Simulation summary

tetragonal ScMn$_2$Al$_4$ (No. 139) / PBEsol / stiffness matrix element C13: 32.63 GPa / stiffness matrix element C33: 299.1 GPa / stiffness matrix element C44: 67.65 GPa / largest on-site spin moment: 2.005 Bohr magnetons / Poisson's ratio ν$_H$ in the Hill approximation: 0.231 / polycrystalline longitudinal sound velocity: 7.177 km/s
tetragonal Sc$_4$NiIn$_3$ (No. 123), spin-unpolarized / WC (remark: doubtful: it includes the strain energy of another functional's geometry) / energy with respect to the ferromagnetically initialized state: -4.54 meV per Ni atom
monoclinic HfMoSn$_2$S$_8$ (No. 12), under biaxial strain of -0.8% in the (001) plane / r²SCAN-L / calculated VBM–CBM gap: 0.00 eV
trigonal Ga$_5$Al$_3$TeSe$_7$ (No. 156) / r²SCAN+D3(BJ) / calculated direct band gap: 0.982 eV
orthorhombic Ag$_2$GeS$_3$ (No. 36) / r2SCAN / unit-cell parameter a: 11.80 Å / b-axis length: 7.032 Å / cell length c: 6.449 Å / ρ: 4.772 g/cc / average nearest-neighbor distance: 2.309 Å; vs lab value: a = 11.79, b = 7.075, c = 6.342 Å (powder XRD refinement, on the paper's own axes), density = 4.828 g/cm³ (orthorhombic, calculated from lattice parameters, X-ray)
orthorhombic TaCoSi (No. 62) / LDA / formation energy from the elements: -0.81 eV/atom
rhombohedral Mg$_4$SnSe$_5$ (No. 166) / MACE-MPA-0 (machine-learned potential) / stiffness matrix element C44: 39.16 GPa / Poisson's ratio ν$_H$ in the Hill approximation: 0.254 / polycrystalline longitudinal sound velocity: 4.788 km/s / v$_t$ (polycrystal): 2.750 km/s / Debye temperature derived from elastic moduli: 323.0 K
KTlMnSnI6 (R3) / PBEsol+SOC / conduction-band effective mass: 0.68 mₑ
rhombohedral LiYTi$_2$O$_6$ (No. 146), ε_[11$\bar{2}$0] = +1%, uniaxial / HSE06 / cell length c: 13.49 Å / ρ: 4.386 g/cc / average nearest-neighbor distance: 1.918 Å / shortest Y–neighbor distance in the first coordination shell: 2.212 Å / distance from Y to its farthest first-shell neighbor: 2.391 Å / mean lateral strain ε$_{lat}$: -0.290 %
tetragonal Zn$_3$Se$_2$Te (No. 119), uniaxial strain ∥ [100]: +3%, transverse dimensions constant / HSE06 / calculated direct band gap: 1.825 eV / optical transition energy (median): 6.036 eV / strain energy: 6.219 meV per atom / σ (uniaxial, tension positive): 2.817 GPa
rhombohedral Mg$_2$Hg$_2$ZnTe$_5$ (No. 160) / HSE06 / formation energy from the elements: -0.63 eV/atom
tetragonal LiSr$_2$AgO$_4$ (No. 123) / HSE06 / calculated VBM–CBM gap: 2.26 eV
Mo4S3SeTe4 (P3m1) / rev-vdW-DF2 / calculated VBM–CBM gap: 0.00 eV
fluorite-type lead dioxide, under 3 GPa pressure / rSCAN / cell volume per atom: 12.3 Å^3/atom; vs lab value: PbO2 (P42/mnm) at ambient pressure: volume = 13.88 Å³/atom (diffraction)
cubic FeIr$_3$ (No. 221), under biaxial strain of +0.75% in the (111) plane / PBEsol / ρ: 19.40 g/cc / average nearest-neighbor distance: 2.665 Å / shortest Fe–neighbor distance in the first coordination shell: 2.665 Å / distance from Fe to its farthest first-shell neighbor: 2.685 Å / strain perpendicular to the (111) plane: -0.340 %; vs lab value: unstrained FeIr3 (chengdeite, Pm-3m): density = 19.3 g/cm³ (X-ray density)
trigonal RhNi$_4$Al$_5$ (No. 156), under 2 GPa pressure / r2SCAN / unit-cell parameter a: 2.730 Å / cell length c: 19.72 Å / ρ: 6.168 g/cc / average nearest-neighbor distance: 2.424 Å / mean Rh-site bond distance (CN = 12): 2.644 Å
W3Mo2Ru3 (Pm), at 5 GPa / r2SCAN / unit-cell parameter a: 5.450 Å / b-axis length: 4.396 Å / cell length c: 5.457 Å / ρ: 14.60 g/cc / average nearest-neighbor distance: 2.634 Å / shortest W–neighbor distance in the first coordination shell: 2.593 Å
tetragonal FeNi$_9$Cu$_2$ (No. 123) / PBEsol / 589 nm reflectivity: 69.18 % / RI at 589 nm: 2.246 / extinction coefficient at 589 nm: 4.314 / RI at 193 nm: 1.062 / extinction coefficient at 193 nm: 2.014
trigonal Cs$_2$NaMnH$_6$ (No. 164), 120° spiral magnetic order / WC / largest on-site spin moment: 2.059 Bohr magnetons / ΔE vs. the calculation with initially parallel spins: -0.585 meV per Mn atom
chalcopyrite magnesium silicon phosphide (No. 122), uniaxial strain ∥ [110]: -4.5%, transverse dimensions constant / LDA / calculated VBM–CBM gap: 1.15 eV; vs lab value: unstrained MgSiP2 (chalcopyrite, I-42d): band gap = 2.03 eV
tetragonal Mo$_4$CrMn$_3$ (No. 123), under biaxial strain of +3% in the (001) plane / LDA / magnetic moment: 0.45 μ_B/atom
monoclinic Ba$_3$Sr$_2$CaPd$_3$Ag$_3$ (No. 5), under biaxial strain of -2% in the (100) plane / rev-vdW-DF2 / average DOS within approximately ±0.4 eV of the Fermi level: 0.509 states/eV per atom
orthorhombic Cs$_2$Cu$_2$ZrTe$_4$ (No. 21), -2.25% biaxial strain in (001), no Poisson relaxation / PET-OMat-S (machine-learned potential) / strain energy: 5.686 meV per atom / average in-plane stress (tensile positive): -1.249 GPa
hexagonal Sc$_3$InN$_2$ (No. 194) / PBEsol / cell volume per atom: 14.8 Å^3/atom